Simulation summary

Zr3Ru3Ge2Si [P-62m, no. 189]
functional: PBEsol
theoretical band gap: 0.00 eV

Mo2Ga2C [P63/mmc, no. 194]
functional: PET-OMAD-S (machine-learned potential)
elastic constant C44: 23.57 GPa
Poisson's ratio (Hill average): 0.364
longitudinal speed of sound in a polycrystal: 4.857 km/s
transverse speed of sound in a polycrystal: 2.244 km/s
elastic Debye temperature: 311.1 K

NiAgSn2 [P21/m, no. 11]
functional: PBEsol
volume: 18.6 Å³/atom

MgFe2B2 [I4/mmm]
functional: r²SCAN
remark: not the ground state; doubtful
volume: 10.0 Å³/atom

InScAl2N4 [P3m1, no. 156], in the InGaAl2N4 lattice
functional: HSE03
theoretical smallest direct gap: 2.610 eV

NdPd2Pb2 [I4/mmm, no. 139]
functional: PBEsol
remark: not the ground state
largest spin moment on one atom: 3.253 μB

TiGe [Cmmm, no. 65], in the TiSi lattice
functional: PBEsol
density of states within about 0.2 eV of the Fermi level: 0.511 states/eV per atom

β′-MoO3 [P21/c]
functional: HSE12
theoretical smallest direct gap: 3.140 eV
measured: MoO3 (orthorhombic alpha-MoO3, Pnma): smallest direct gap = 3.2 eV (nanostructure, diffuse reflectance spectroscopy)

IrAuCd2In2 [P4/mmm, no. 123]
functional: HSE06
density of states within about 0.4 eV of the Fermi level: 0.389 states/eV per atom

NaBaTiBiO6 [F-43m]
functional: PBEsol
Poisson's ratio (Hill average): 0.271
longitudinal speed of sound in a polycrystal: 6.290 km/s
transverse speed of sound in a polycrystal: 3.524 km/s
elastic Debye temperature: 493.8 K

tetragonal BaCu2S2, ε_[110] = -0.75%, uniaxial
functional: r²SCAN
energy relative to the unstrained cell: 0.239 meV/atom
uniaxial stress, positive in tension: -0.497 GPa

CS14 [R-3m, no. 166], under an applied pressure of 4.5 GPa
functional: HSE06+D3(BJ)
theoretical smallest direct gap: 3.143 eV

Ba2UP2O10 [C2/m], +1.5% biaxial strain in the (100) plane
functional: HSE06
volume: 16.2 Å³/atom
measured: unstrained Ba2UP2O10 (C2/m): volume = 15.35 Å³/atom (293 K, diffraction)

Y2Si2O7 [Fd-3m, no. 227], ε_[110] = -1%, uniaxial
functional: r²SCAN
remark: doubtful
electron effective mass: 1.31 m_e

CrV2S4 [P-1, no. 2]
functional: BEEF-vdW
remark: doubtful: it includes the strain energy of another functional's geometry
formation energy: -0.91 eV/atom

AgHf2N3 [P-3m1, no. 164], in the NaHf2N3 lattice
functional: HSE06
remark: doubtful
hole mass (harmonic mean over directions): 0.942 m_e

VPt2S2Se4 [P3m1, no. 156], ferromagnetic (10-10) planes stacked antiferromagnetically
functional: r²SCAN+D3(BJ)
volume: 20.0 Å³/atom

Sr2Sc2O5 [P4/mmm, no. 123], -0.75% (100) biaxial strain
functional: HSE06
theoretical band gap: 3.52 eV

Sn2HfPbO6 [P4mm, no. 99]
functional: G0W0+BSE
refractive index at 589 nm with excitons: 2.515

PbTiO3 [R3c]
functional: WC
volume: 12.3 Å³/atom
measured: PbTiO3 (P4mm): volume = 12.67 Å³/atom (158 K, diffraction)

WMo3VC5 [Amm2, no. 38]
functional: PBEsol
formation energy: -0.20 eV/atom

ZnGa2Se4 [Fd-3m], -4.5% uniaxial strain along [110]
functional: PBEsol
energy relative to the unstrained cell: 11.59 meV/atom
uniaxial stress, positive in tension: -3.912 GPa

Ga2P2Se3Te3 [P2/m, no. 10]
functional: r²SCAN+D3(BJ)
formation energy: -0.08 eV/atom

Ba3FeSn2O9 [P-3m1, no. 164], ε_[11-20] = -0.8%, uniaxial
functional: r²SCAN
lattice constant a: 5.764 Å
lattice constant c: 7.078 Å
density: 6.965 g/cm³
mean distance to the nearest neighbour: 2.169 Å
shortest distance from Fe to its first shell of neighbours: 1.953 Å
longest distance from Fe to its first shell of neighbours: 2.009 Å

Be6CdHgSe8 [F-43m, no. 216]
functional: MACE-MPA-0 (machine-learned potential)
formation energy: -0.61 eV/atom

Zr4NiPd3Bi4 [Fmm2, no. 42]
functional: SOGGA11
remark: doubtful: it includes the strain energy of another functional's geometry
formation energy: -0.49 eV/atom

Ni3Cu2Co2 [C2/m]
functional: PBEsol+DMFT
largest lasting moment of a d shell in the paramagnet: 1.027 μB
largest instantaneous moment of a d shell: 1.661 μB
mass enhancement of the quasiparticles: 2.463

TaTi2S2Se4 [P3m1]
functional: r²SCAN+D3(BJ)
density: 5.575 g/cm³
mean distance to the nearest neighbour: 2.529 Å
lattice constant a: 3.415 Å
lattice constant c: 19.37 Å
mean distance from the Ti site to its 6 nearest neighbours: 2.549 Å

In2TiBr2I4 [C2/m, no. 12]
functional: r²SCAN
electron effective mass: 1.44 m_e

Co2Cu2Ni [P-1, no. 2], P-1 atomic arrangement with 50% mixed pairs
functional: EAM (force field)
volume: 11.3 Å³/atom

Zr2AgNi3In2 [P-4m2], +3% uniaxial strain along [001], other dimensions held
functional: HSE06
theoretical band gap: 0.00 eV

Ga4Sb4P5As3 [Pmm2, no. 25]
functional: PET-OMat-S (machine-learned potential)
formation energy: 0.03 eV/atom